| Crystal | Symmetry | System | Method | Remark | Volume per atom [Å3/atom] | measured |
|---|---|---|---|---|---|---|
| Ba2AgCuBi2 | P-6m2 | - | MACE-MPA-0 (machine-learned potential) | - | 32.3 | - |
| P2SSe2 | R-3m | - | MACE-MPA-0+D3(BJ) (machine-learned potential) | - | 19.8 | - |
| Ge8SSe3Te4 | R-3m, rhombohedral | - | PET-MAD-S 1.6 (machine-learned potential) | - | 24.2 | - |
| SrHfCoAs2 | I-4m2 | - | HSE06 | - | 22.0 | - |
| InTi2Hf3 | Cmmm, orthorhombic | at 1.5 GPa | r2SCAN | - | 20.1 | - |
| Cu2Pt | I4/mmm, tetragonal | - | optB88-vdW | - | 13.2 | - |
| Al2Hf4Si3Ge | Cm, monoclinic | - | SOGGA | - | 16.5 | - |
| Cu2Ag2Ti3Zr | I4mm, tetragonal | - | BEEF-vdW | - | 16.9 | - |
| Nb2Ba2O7 | C2/m, monoclinic | -1.5% uniaxial strain along [010] | MACE-MPA-0 (machine-learned potential) | - | 21.1 | - |
| AlPd3 | Immm, orthorhombic | - | r²SCAN+rVV10 | - | 14.4 | - |
| Pt6TiMg | P4/mmm, tetragonal | - | HSE06 | - | 14.9 | - |
| Ag2Cu2InSn | I4mm | - | LDA | - | 17.2 | - |
| MgCu4Tl | F-43m | - | WC | - | 14.4 | - |
| Nb2LiNaS4 | P-3m1, trigonal | - | r2SCAN | - | 16.9 | - |
| TiNbMo3Al | Amm2 | - | r2SCAN | - | 15.9 | - |
| SnAg5 | R32, rhombohedral | - | LDA | - | 17.2 | - |
| SiH3I | Pmn21 | - | HSE06+D3 | - | 21.9 | SiH3I (P21/c): volume 19.59 Å³/atom (diffraction) |
| 2H-SiC | P6_3mc, hexagonal | -4.5% uniaxial strain along [0001] | r2SCAN | - | 9.9 | unstrained SiC (P63mc): volume 10.34 Å³/atom (diffraction) |
| Hf4N | Pm-3m, cubic | -1.5% uniaxial strain along [001] | HSE03 | - | 18.2 | - |
| delafossite InCuO2 | - | - | BEEF-vdW | - | 14.5 | volume 13.60 Å³/atom (diffraction) |
| LiKSe6At2 | R3, rhombohedral | - | HSE06 | - | 40.8 | - |
| Ga3InSb4 | P-4m2, tetragonal | - | MS2 | - | 29.9 | - |
| Ag4Sr2Ba2SbAs3 | Cm, monoclinic | - | PBEsol | doubtful: it relaxed to a cell whose proportions differ from the given one's by over 8% | 26.2 | - |
| Ba2SrBr5Cl | Cm, monoclinic | - | PBEsol | - | 34.3 | - |